* NaHS [I4/m, No. 87], (001) in-plane biaxial strain of -2.4%: PBE0 calculated minimum direct energy gap 4.711 eV
* Ga2PBi [P-4m2]: r2SCAN meta-GGA lowest zone-center optical phonon frequency (negative if imaginary) 58.46 cm^-1, isotropic average of the lattice thermal conductivity tensor at 300 K 13.21 W/(m·K), κ_ph ∥ c at 300 K 11.99 W/(m·K), average lattice thermal conductivity of the isotopically pure crystal at 300 K 13.38 W/(m·K)
* TaW₃N₄ [Pm, No. 6]: r2SCAN meta-GGA mean atomic volume 12.0 Å³/atom
* TiV₂O₅ [Cmcm, No. 63]: DFT (PBEsol) mean atomic volume 11.0 Å³/atom
* Al₈P₃As₄Sb [Pm, No. 6]: evGW0@r2SCAN calculated minimum direct energy gap 1.632 eV
* Ru₃Ta₂Zr [P4/mmm, No. 123]: r2SCAN meta-GGA mass density 12.74 g cm⁻³, mean distance to the closest neighbouring atom 2.713 Å, a 3.109 Å, lattice parameter c 10.20 Å, avg. NN distance at the Ta site (8 neighbors) 2.700 Å
* ScAuS₂ [R3̄m, No. 166]: DFT (PBEsol) elastic stiffness constant C13 64.98 GPa, elastic stiffness constant C33 267.6 GPa, elastic stiffness constant C44 6.34 GPa, Voigt-Reuss-Hill Poisson ratio ν_VRH 0.384
* InB₃P₂Sb₂ [P3m1, No. 156]: PET-OMat-S (machine-learned potential) elastic stiffness constant C44 54.34 GPa, Voigt-Reuss-Hill Poisson ratio ν_VRH 0.225, Vickers hardness H_V from an empirical formula 9.035 GPa, longitudinal sound speed in the polycrystalline material 5.741 km/s, polycrystalline transverse sound velocity 3.418 km/s, θ_D^el 427.1 K
* AlFeLa₂O₆ [I4/m, No. 87]: HISS (remark: not the ground state) mean atomic volume 11.3 Å³/atom
* HfTaNbAl9 [Fmm2]: r2SCAN+SOC formation energy per atom -0.42 eV atom⁻¹
* Ni₄Pt₃MnFe [Imm2, No. 44]: BEEF-vdW net magnetization 1.01 μB per atom
* Ga₂Ir₂La [I4/mmm, No. 139]: r2SCAN meta-GGA formation energy per atom -0.82 eV atom⁻¹
* SiSTe [R-3m]: vdW-DF3-opt2 density of states within about 0.2 eV of the Fermi energy 0.379 states/eV per atom
* Ga5N2P2As [R3m], on the lattice of Al5N2P2As: DFT (PBEsol) (remark: without LO-TO splitting) top zone-centre optical mode 619 cm^-1
* Ag₅Sr [F4̄3m, No. 216]: MS-B86bl mean atomic volume 21.0 Å³/atom; vs experimental value: Ag5Sr (P6/mmm): volume = 21.47 Å³/atom (diffraction)
* hexagonal MoTe₂, uniaxial [112̄0] strain of -1%: r2SCAN+rVV10 (remark: without LO-TO splitting) top zone-centre optical mode 293 cm^-1; vs experimental value: unstrained MoTe2 (P63/mmc): highest zone-centre phonon = 290 cm⁻¹ (micro-Raman)
* In2PbI6 [R3]: PET-MAD-S 1.6 (machine-learned potential) formation energy per atom -0.78 eV atom⁻¹
* GaInSSe [Cm, No. 8]: DFT-LDA (remark: doubtful: it relaxed to a cell whose proportions differ from the given one's by over 8%) formation energy per atom -0.54 eV atom⁻¹
* Zn₂HgMg₂S₅ [I4̄m2, No. 119], under 1.5 GPa pressure: DFT (PBEsol) static dielectric constant ε_0 9.8
* GaCo₂La [R3̄m, No. 166]: TPSS calculated energy band gap 0.00 eV
* Ga₂Te₄S [C2/m, No. 12]: r2SCAN+D3(BJ) mean atomic volume 29.8 Å³/atom
* GaCu₂Pd [P4/mmm, No. 123]: DFT (PBEsol) formation energy per atom -0.31 eV atom⁻¹
* InGa₂N₂Sb [Cm, No. 8]: r2SCAN meta-GGA lowest zone-center optical phonon frequency (negative if imaginary) 74.89 cm^-1
* Ru2Co3Ag [P4/mmm]: r2SCAN-L spin polarization ratio near the Fermi energy -22.48 %, maximum spin magnetic moment on a single atom 1.563 μ_B
* Cu₄Ti₃Ge₂ [P6̄2m, No. 189]: r2SCAN meta-GGA (remark: doubtful) phonon-limited in-plane resistivity ρ_ab at 300 K 96.80 μΩ-cm, e-ph resistivity at 300 K (I ∥ c) 89.12 μΩ-cm, λ_ep 0.372, conduction-electron mean free path at 300 K 3.663 nm
* Au₂Nb₅Ta₃ [Amm2, No. 38], under 4 GPa pressure: DFT (PBEsol) density of states within about 0.2 eV of the Fermi energy 0.891 states/eV per atom
* BiLiRb₂ [Cmcm, No. 63], (001) in-plane biaxial strain of +2%: r2SCAN meta-GGA lowest zone-center optical phonon frequency (negative if imaginary) 40.49 cm^-1
* FeZrBa₂O₆ [Fm3̄m, No. 225]: optB86b-vdW+SOC density of states within about 0.2 eV of the Fermi energy 0.452 states/eV per atom, maximum spin magnetic moment on a single atom 1.686 μ_B, maximum absolute m_orb over all atomic sites 0.072 μ_B
* TiSTe [P-3m1], -1.5% biaxial strain in the (0001) plane: DFT-LDA density of states within about 0.2 eV of the Fermi energy 0.554 states/eV per atom, elastic strain energy 4.100 meV atom⁻¹, mean in-plane stress (negative in compression) -1.925 GPa
* InLuO₃ [Imma, No. 74]: r2SCAN meta-GGA formation energy per atom -2.72 eV atom⁻¹
* Ge3C [R-3m], +1.6% biaxial strain in the (0001) plane: HSE06 hybrid DFT calculated energy band gap 0.00 eV
* D03 AlFe₃, (001) in-plane biaxial strain of +1%: SevenNet-0 (machine-learned potential) mean atomic volume 11.9 Å³/atom